DFT results

rutile HfO2(100) surface, d_slab = 12.0 Å by PBE0@PBE -> E_vac − E_CBM 2.6 eV [measured: HfO2 (phase not stated): electron affinity 2.5 eV]
AlPO4 (space group P21), (001) surface, 13.5 Å film by vdW-DF-cx -> E_vac − E_CBM 3.4 eV
wurtzite CdTe(11-20) surface, d_slab = 9.2 Å by DFT (LDA) -> E_vac − E_CBM 3.8 eV [measured: CdTe (cubic, F-43m): electron affinity 4.28 eV]
K3Rb2Cl5(010) surface (space group C2/m), d_slab = 5.3 Å by DFT-PBEsol -> E_vac − E_CBM 1.3 eV
GaIn2YN4(010) surface (space group Cm), d_slab = 7.1 Å by HSE06@PBE -> E_vac − E_CBM 3.4 eV
Ge2SSe (space group Cm), (010) surface, 9.6 Å film by DFT (LDA) -> E_vac − E_CBM 4.5 eV
AlGaAs2(010) surface (space group Cm), d_slab = 6.0 Å by HSE06@PBE -> E_vac − E_CBM 4.2 eV
beta-Ga2O3(100) surface, d_slab = 5.9 Å by DFT (LDA) -> E_vac − E_CBM 5.0 eV [measured: electron affinity 4 eV (single crystal, (100) face, photoemission spectroscopy)]